Calculated properties

Calculations on intermetallic Fe2Ni [P-3m1] with DFT (PBEsol) yield a total magnetic moment per atom of 1.87 μB/atom.
Calculations on ScAlN2 [P3m1] (on the lattice of InAlN2) with DFT (PBEsol) (remark: doubtful) yield a me* of 1.43 m0.
Calculations on a sheet of Ga4Se3Te3 (on the lattice of Sb4Se3Te3) with DFT (PBE) (remark: doubtful: the gap is so narrow that the bands may be inverted) yield a reciprocal of the direction-averaged inverse hole effective mass of 0.436 m0.
Calculations on ScBN2 [P4/mmm] with DFT (PBEsol) yield a density of states within about 0.2 eV of the Fermi energy of 0.156 states/eV per atom, an average band velocity magnitude at EF of 4.826 10⁵ m/s, a GH of 133.6 GPa, an E_Hill of 333.1 GPa, an elastic constant C11 of 467.2 GPa and an elastic constant C12 of 52.92 GPa.
With PBE+D3(BJ), we obtain for the indium telluride In2Te3 [Imm2] (+3% uniaxial strain along [001], other dimensions held) a strain energy of 3.299 meV atom⁻¹ and a stress along the uniaxial loading direction (positive for tension) of 0.949 GPa.
With PBE+D3(BJ), we obtain for Al4Se3S [P3m1] (+1% uniaxial strain along [11-20], other dimensions held) a strain energy of 0.658 meV atom⁻¹ and a stress along the uniaxial loading direction (positive for tension) of 0.943 GPa.
With DFT (LDA), we obtain for ScB2N3 [R32] (on the lattice of AlB2N3) a calculated E_gap of 0.00 eV.
Calculations on beta-Fe2PO5 [I41/amd] (at 5 GPa) with DFT (r2SCAN) yield a unit-cell parameter a of 5.305 Å, a c of 12.32 Å, a density ρ of 4.265 g/cc, an average distance from each atom to its closest neighbor of 1.713 Å, a shortest center-to-vertex distance in the O coordination polyhedron of 1.522 Å and a maximum distance from O to its first-shell neighbors of 2.033 Å. Experiment gives Fe2PO5 (I41/amd) at ambient pressure a = 5.342, c = 12.485 Å (17 K, diffraction). Experiment gives Fe2PO5 (Pnma) at ambient pressure a density of 4.18 g/cm³ (single crystal, direct density measurement).
Calculations on the zirconium nitride Zr3N2 [R-3c] (-1.5% biaxial strain in the (10-10) plane) with DFT (r2SCAN) yield a density of states within about 0.2 eV of the Fermi energy of 0.384 states/eV per atom.
With PET-OMat-S (machine-learned potential), we obtain for ordered In0.25Ga0.5Al0.25Sb [Cm] (at 3 GPa) a mean atomic volume of 29.8 A^3/atom.
With optB88-vdW, we obtain for the iridium nickel germanide IrNiGe [Pmn21] a mean atomic volume of 13.7 A^3/atom.
Calculations on wurtzite GaN [P63mc] (-0.75% biaxial strain in the (0001) plane) with PET-OMat-S (machine-learned potential) yield a mean atomic volume of 11.6 A^3/atom. As measured, unstrained GaN (P63mc) has a volume of 11.52 Å³/atom (diffraction).
With DFT (LDA), we obtain for CdB4Ga [Pmmm] a density of states within about 0.2 eV of the Fermi energy of 0.256 states/eV per atom.
Calculations on the sodium copper hafnium selenide NaCuHfSe3 [Pnma] (+3.6% uniaxial strain along [001]) with DFT (PBE) yield a calculated E_gap of 0.38 eV. As measured, unstrained NaCuHfSe3 (P21/m) has a band gap of 1.3 eV (powder, diffuse reflectance).
With PBE+D2, we obtain for wurtzite BeS an incompressibility of 99 GPa. When BeS (F-43m) is measured, the bulk modulus is 105 GPa.
With MACE-MPA-0+D3(BJ) (machine-learned potential), we obtain for the gallium aluminum oxide GaAlO3 [Cm] (-1% uniaxial strain along [010]) a strain energy of 0.936 meV atom⁻¹ and a stress along the uniaxial loading direction (positive for tension) of -2.983 GPa.
With RPBE, we obtain for the zinc telluride ZnTe (at 4 GPa) a mean atomic volume of 28.3 A^3/atom. Experiment gives ZnTe (F-43m) at ambient pressure a volume of 28.08 Å³/atom (diffraction).
Calculations on fcc K with DFT (PBE) yield a mean atomic volume of 73.7 A^3/atom. In the lab, K (Im-3m) shows a volume of 72.23 Å³/atom (78 K, diffraction).
Calculations on L12 Pt3Ga with DFT (PBEsol) (remark: doubtful) yield an average band velocity magnitude at EF of 3.535 10⁵ m/s.
Calculations on greenockite (CdS) (+2% uniaxial strain along [11-20]) with DFT (PBEsol) (remark: without LO-TO splitting) yield a maximum zone-center phonon frequency (no LO-TO splitting) of 294 1/cm. Measurements on CdS (F-43m) find a highest zone-centre phonon of 246 cm⁻¹ (film, 4.1 nm, 100 K, in situ resonant Raman).
Calculations on ordered PtReSe3.5Te0.5 [Pm] with r²SCAN+rVV10 (remark: doubtful: it includes the strain energy of another functional's geometry) yield a formation energy of -0.02 eV atom⁻¹.
Calculations on ordered Si0.25Ge0.75O2 [C2] (-1% uniaxial strain along [010]) with DFT (PBE) yield a reciprocal of the direction-averaged inverse hole effective mass of 2.630 m0.
Calculations on the strontium gallium titanium oxide SrGa2TiO6 [P4/mmm] with DFT (r2SCAN) yield a me* of 1.08 m0.
Calculations on dolomite-type BaB2TiO6 [R-3] (+1% uniaxial strain along [0001]) with DFT (PBEsol) yield a strain energy of 0.111 meV atom⁻¹ and a stress along the uniaxial loading direction (positive for tension) of 0.553 GPa.
Calculations on AlB5N6 [Amm2] with PBE+D3(BJ) (remark: doubtful) yield a reciprocal of the direction-averaged inverse hole effective mass of 1.134 m0.
Calculations on NaCl-type ThS with MACE-MPA-0 (machine-learned potential) (remark: without LO-TO splitting) yield a maximum zone-center phonon frequency (no LO-TO splitting) of 276 1/cm.
With revTPSS, we obtain for the yttrium rhodium silicide YRh2Si2 [I4/mmm] (at 6 GPa) a mean atomic volume of 15.5 A^3/atom.
Calculations on intermetallic Ag3In [P-6m2] with DFT (PBEsol) yield an incompressibility of 97 GPa.
With DFT (PBE), we obtain for the tantalum titanium palladium silicide TaTiPd2Si4 [Pm] (at 2.5 GPa) a density of states within about 0.2 eV of the Fermi energy of 0.364 states/eV per atom.
With DFT (LDA), we obtain for W3MoS7Se [P3m1] a mean atomic volume of 17.5 A^3/atom.
Calculations on the barium titanium oxide BaTi3O6 [P4/mmm] with DFT (r2SCAN) (remark: doubtful: it includes the strain energy of another functional's geometry) yield a formation energy of -3.00 eV atom⁻¹.
With DFT (PBEsol), we obtain for MgZnSc4O8 [F-43m] a reciprocal of the direction-averaged inverse hole effective mass of 1.054 m0, a GH of 75.37 GPa, an E_Hill of 195.0 GPa, an elastic constant C11 of 233.2 GPa and an elastic constant C12 of 119.7 GPa.